{"compound": "SrHfMn2Ga10", "space_group": "No. 47", "system": "(001) biaxial strain, ε∥ = +2.4%, ε⊥ = 0", "method": "GGA-PBEsol", "calculated band gap [eV]": 0.00}
{"compound": "rutile SnO2", "space_group": "No. 136", "system": "uniaxial strain ∥ [100]: -1%", "lab value": "unstrained SnO2 (rutile, P42/mnm): band gap 3.8 eV (powder, UV-vis-NIR diffuse reflectance)", "method": "HSE06@PBE", "calculated band gap [eV]": 2.74}
{"compound": "Sc2InB2N5", "space_group": "No. 71", "system": "under 6 GPa", "method": "GGA-PBEsol", "calculated band gap [eV]": 0.00}
{"compound": "cubic LaAlO3", "space_group": "No. 221", "system": "keeping the YAlO3 lattice", "lab value": "unstrained LaAlO3 (R-3c): band gap 5.6 eV (single crystal, optical measurement)", "method": "BLYP", "calculated band gap [eV]": 3.84}
{"compound": "Li3N-type Na3N", "method": "GGA-PBEsol", "calculated band gap [eV]": 0.00}
{"compound": "Al5GaP6", "space_group": "No. 157", "method": "HSE", "calculated band gap [eV]": 2.46}
{"compound": "Ge2SSe", "system": "sheet, +2.4% biaxial strain in its plane", "method": "HSE06@PBE", "calculated band gap [eV]": 1.95}
{"compound": "BiInSb2Se6", "space_group": "No. 160", "system": "under 2 GPa", "method": "r²SCAN", "calculated band gap [eV]": 0.22}
{"compound": "SnSi2O6", "space_group": "No. 5", "method": "HSEsol", "calculated band gap [eV]": 5.01}
{"compound": "ScCu2GaO4", "space_group": "No. 164", "method": "PBE+U", "calculated band gap [eV]": 1.34}
{"compound": "ordered WS0.5Se1.5", "space_group": "No. 31", "system": "(001) biaxial strain, ε∥ = -2.25%, ε⊥ = 0", "method": "PBE0@PBE", "calculated band gap [eV]": 1.93}
{"compound": "delafossite AgAlO2", "space_group": "R-3m", "lab value": "band gap 3.2 eV (3-layer polytype, powder, diffuse reflectance)", "method": "HSE", "calculated band gap [eV]": 2.75}
{"compound": "Sr2TiSnO6", "space_group": "No. 87", "system": "uniaxial strain ∥ [110]: +2%", "method": "GLLB-SC", "calculated band gap [eV]": 4.90}
{"compound": "Na2CO3", "space_group": "C2/m", "method": "r²SCAN", "calculated band gap [eV]": 4.91}
{"compound": "PtAgCu3", "space_group": "R3m", "system": "+2.4% biaxial strain in the (11-20) plane", "method": "LDA (VWN)", "calculated band gap [eV]": 0.00}
{"compound": "Ru2PtNi", "space_group": "C2/m", "method": "GGA-PBEsol", "calculated band gap [eV]": 0.00}